Simulation summary

| Compound | Space group | System | expt. | Method | Volume per atom [A^3/atom] |
|---|---|---|---|---|---|
| WSiGe | P3_212 | uniaxial strain ε = -1.5% along [0001] | - | r²SCAN | 14.1 |
| Li2VCrO4 | C2/m | uniaxial strain ε = +3% along [001] | - | GGA-PBE | 9.0 |
| ZnHg3S3Te | Pmm2 | - | - | GGA-PBEsol | 21.1 |
| CdTeMoO6 | P-42_1m | - | volume = 14.07 Å³/atom (293 K, diffraction) | PBE+D3(BJ) | 14.2 |